antifluorite dimagnesium germanide | PET-OMAD-S (machine-learned potential) (remark: without LO-TO splitting) | highest optical phonon frequency at Γ: 249 cm-1
In [I41/amd] | GGA-PBE | average volume per atom: 28.4 A^3/atom; vs experiment: In (I4/mmm): volume 26.14 Å³/atom (diffraction)
trigonal Hg4SSe3 [#156] | SCAN | E_f: -0.17 eV/atom
HfCo6Ge4Si2 [P-6m2] | vdW-DF-cx | theoretical E_g: 0.00 eV